[HSE06@PBE] AgAlS2 in P3m1: calculated direct gap Eg,dir = 3.003 eV; vs experiment: AgAlS2 (I-42d): band gap 3.13 eV (single crystal, room-temperature gap)
[rev-vdW-DF2] In3GaAlP5 in Imm2, (010) surface, 4.0 Å film: calculated direct gap Eg,dir = 1.605 eV
[DFT-PBEsol] AgSbSe₂ (silver antimony selenide) in P4/mmm: calculated bandgap energy = 0.0 eV; vs experiment: AgSbSe2 (Fm-3m): band gap 0.58 eV (298 K)
[DFT (LDA)] YScN₂(010) surface in C2/m, d_slab = 8.3 Å: calculated direct gap Eg,dir = 0.243 eV
[DFT-PBEsol] InGa2Al2As5 in R3m, (11-20) surface, 4.1 Å film: ionization potential = 5.4 eV
[r2SCAN+D4] EuMg2Bi2 in P-3m1: electronic DOS in a window of about ±0.2 eV centered on the Fermi energy = 0.342 states/eV per atom, spin polarisation near the Fermi level = 99.64 %, largest atomic spin magnetic moment = 6.587 Bohr magnetons
[optB88-vdW] Pt₂Pd₄Si₃ in Amm2, Sb_Si defect (next to 5 Pd and 4 Pt), 16.7% Sb substitution: electronic DOS in a window of about ±0.4 eV centered on the Fermi energy = 0.237 states/eV per atom
[DFT-PBEsol] AuAlAsBr(010) surface in Cc, d_slab = 9.1 Å: average nearest-neighbor distance ⟨dNN⟩ = 2.422 Å, slab thickness d between the centres of the outermost atoms = 8.544 Å, shortest interatomic contact = 2.356 Å
[WC] rock salt titanium nitride(001) surface in Fm3̄m, d_slab = 10.5 Å (remark: doubtful: it includes the strain energy of another functional's geometry): surface energy γ = 1.6 J m⁻²
[DFT (LDA)] AlGa3P3As in Cm: energy relative to the composition-weighted average of Ga₄P₃As and Al₄P₃As in their Cm forms = 1.659 meV/atom
[DFT-PBEsol] Hf₂Ti₂NbN₅ in Imm2, neutral V_Hf defect (site 1 of 2), pure-element reservoirs, 50-atom supercell (remark: doubtful): formation energy = 2.7 eV
[hybrid DFT (HSE06)] Al2PAs in P-4m2, (100) surface, 6.0 Å film: ionization potential = 5.9 eV
[DFT-PBEsol] MnFeCo₅Ni in P4/mmm: electronic DOS in a window of about ±0.4 eV centered on the Fermi energy = 1.388 states/eV per atom, spin polarisation near the Fermi level = -2.44 %, largest atomic spin magnetic moment = 2.585 Bohr magnetons
[DFT-PBEsol] SnSiGe2 in P3m1: mass density = 4.896 g cm⁻³, average nearest-neighbor distance ⟨dNN⟩ = 2.469 Å, unit-cell parameter a = 4.101 Å, c lattice constant = 6.803 Å, mean Si–neighbor distance (4 nearest neighbors) = 2.462 Å, mean Ge–neighbor distance (4 nearest neighbors) = 2.527 Å
[DFT-PBE] In4PAs2Sb in R3m, neutral P vacancy, 32-atom cell: calculated gap between the highest occupied and lowest unoccupied levels = 0.000 eV
[HSE06@PBE] Mg₄ZnS₅(100) surface in C2/m, d_slab = 5.3 Å: calculated bandgap energy = 2.5 eV
[DFT-PBEsol] HgPbSTe(112̄0) surface in R3m, d_slab = 9.6 Å: electron affinity χ = 4.0 eV
[DFT (LDA)] α-cristobalite SiO2 in P41212, (001) surface, 10.3 Å film: electron affinity χ = 4.5 eV; vs experiment: SiO2 (amorphous): electron affinity 0.9 eV (298 K)
[BLYP+D3] GaAl₄Sb₅(112̄0) surface in R3m, d_slab = 6.5 Å (remark: doubtful: it includes the strain energy of another functional's geometry): surface energy γ = 0.7 J m⁻²
[r2SCAN+D3(BJ)] VOCl (vanadium(III) oxychloride) in Pmmn, Se_Cl defect, 12.5% Se-doped, under +1.5% (001) epitaxial strain: net spin magnetic moment per cell = 15 Bohr magnetons, largest atomic spin magnetic moment = 1.584 Bohr magnetons
[DFT-PBEsol] LaCoO₃ (lanthanum cobaltite) in R3̄c, (112̄0)-oriented surface, d_slab = 8.1 Å: E_vac − EF = 4.9 eV
[r2SCAN+rVV10] Sn₂Pt₂S₃Se₅ in Pm, 2D slab, 1 ML (remark: doubtful): ionization potential = 6.3 eV
[DFT-PBE] RhAl (rhodium aluminide) in R3̄m (remark: doubtful): electronic DOS in a window of about ±0.4 eV centered on the Fermi energy = 0.301 states/eV per atom
[DFT-PBEsol] Ti₂Ni₂AlSb in R3m, neutral V_Ni defect (next to 3 Al, 1 Sb and 4 Ti), pure-element reservoirs, 24-atom supercell: formation energy = 2.8 eV